Mg1 Se1 Sn1 Te1 (P-6m2, no. 187) was studied in rev-vdW-DF2, where its volume equals 35.8 Å³/atom.
S1 Se1 Ti1 (R3m, no. 160) was studied in PBE+D3(BJ), where its avg. Fermi velocity vF equals 1.930 10⁵ m/s.
wurtzite BP (P63mc) was studied in LAK, where its softest optical mode frequency at q = 0 (negative if unstable) equals 232.5 1/cm.
Within LDA, Ca3SnI8 (P3m1) (-0.5% biaxial strain in the (0001) plane) is found to have a volume of 37.5 Å³/atom.
Within PBE, lead scandium niobate (Pb₂ScNbO₆) (P4/mmm, no. 123) is found to have a volume of 13.7 Å³/atom.
ordered Sn₀.₇₅Ge₀.₂₅O (Cm, no. 8) was studied in rev-vdW-DF2, where its min. O–1NN distance equals 2.009 Å and its maximum first-shell bond length around oxygen equals 2.274 Å.
Within r2SCAN, HfSi (Cmmm) is found to have a volume of 17.5 Å³/atom. As measured, HfSi (Pnma) has a volume of 16.97 Å³/atom (diffraction).
the sodium tin phosphide NaSnP (P6₃mc, no. 186) was studied in RPBE, where its mh* (harmonic average over directions) equals 0.435 m₀.
the hafnium chromium aluminum carbide HfCrAlC (P6₃mc, no. 186) (constrained to the TiCrAlC lattice) was studied in PBE, where its mean distance to the closest neighbouring atom equals 2.172 Å and its average Hf-site bond length (3 nearest neighbors) equals 2.197 Å.
Within WC, the tantalum tungsten molybdenum phosphide TaWMo₂P₄ (Pmm2, no. 25) is found to have a calculated Eg of 0.00 eV.
Within PBEsol, SnGeSi2O8 (Cmm2) is found to have a calculated Eg of 2.06 eV.
Within PBEsol, alpha-manganese sesquioxide (Ia-3, no. 206) is found to have a lattice parameter a of 9.383 Å, a D_calc of 5.077 g/cm3, a mean distance to the closest neighbouring atom of 1.917 Å, a min. Mn–1NN distance of 1.910 Å and a maximum first-shell bond length around manganese of 2.225 Å. Experiment gives Mn2O3 (Ia-3) a = 9.43 Å (diffraction) and a density of 5.032 g/cm³ (bixbyite, Tl2O3 type, 298 K, X-ray density).
CuAu-ordered Al₀.₅In₀.₅As (P-4m2, no. 115) (uniaxially strained by +0.8% along [110]) was studied in PBEsol, where its electron band mass equals 0.05 m₀.
GaInBN3 (P3m1) was studied in HSE06@PBE, where its calculated minimum direct band gap equals 1.808 eV.
Within LDA, alpha-Bi₂SeO₅ is found to have a calculated Eg of 2.69 eV.
orthorhombic lanthanum scandate (Pnma, no. 62) was studied in MACE-MPA-0+D3(BJ) (machine-learned potential), where its relative energy E_rel (reference: I4/mcm structure) equals -56.76 meV per atom.